DFT results

formula & symmetry & system & lab value & theory & result \\
\hline
villiaumite (sodium fluoride) & - & - & volume 12.44 Å³/atom (303 K, diffraction) & PBEsol & average volume per atom 12.4 A^3/atom \\
B2 MgAg & - & P = 10 GPa & MgAg (Pm-3m) at ambient pressure: resistivity 4.873 μΩ cm & r2SCAN & resistivity ρ at 300 K 2.8 μΩ·cm \\
intermetallic YZn5 & P6/mmm & - & - & PBEsol & bulk modulus 94 GPa \\
intermetallic AgCuTi & P3m1 & - & - & PBEsol & calculated density 8.137 g/cm3; average nearest-neighbor distance 2.679 Å; a 2.771 Å; lattice parameter c 6.728 Å; mean Ti-site bond distance (CN = 12) 2.772 Å \\
K2Mg2SbP & Imma & - & - & LDA & aggregate shear-wave velocity V_S 2.479 km/s; Debye temperature Θ_D from the average sound velocity 274.0 K \\
zinc-blende GaP & F-43m & +1% biaxial strain in the (001) plane & unstrained GaP (zincblende, F-43m): band gap 2.25 eV (indirect) & PBE & calculated electronic band gap 1.42 eV \\
zinc-blende ZnS & - & -1% biaxial strain parallel to (001) & unstrained ZnS (cubic, F-43m): hole mobility 0.001 m²/(V s) (298 K); unstrained ZnS (zincblende, F-43m): electron mobility 0.014 m²/(V s) (293 K) & PBEsol on HSE06 bands+SOC & one-third of the trace of the electron mobility tensor at room temperature 468.8 cm²/Vs; average in-plane electron mobility at room temperature (strain plane) 468.3 cm²/Vs; electron drift mobility at room temperature, perpendicular to the strain plane 469.9 cm²/Vs; Tr(μ_h)/3 at room temperature 56.59 cm²/Vs; hole mobility at room temperature averaged over directions in the strained plane 58.51 cm²/Vs; 300 K hole mobility in the direction normal to the strained plane 52.74 cm²/Vs \\
ε-TiH2 & I4/mmm & - & - & LDA & basal-plane ρλ 14.60 10⁻¹⁶ Ω m²; c-axis resistivity–mean free path product 13.16 10⁻¹⁶ Ω m² \\